At the PBEsol, Reuss's bound, as under hydrostatic pressure level, HT-LiCoO2 shows a bulk modulus B0 of 152 GPa. Experimentally, it has a bulk modulus of 149 GPa. According to r²SCAN, rhombohedral Sn4As3 in R-3m (remark: without LO-TO splitting) has a highest optical phonon frequency at Γ of 171 cm^-1. Experiment gives Sn4As3 (R3m) a highest zone-centre phonon of 178 cm⁻¹ (single crystal, polarized Raman).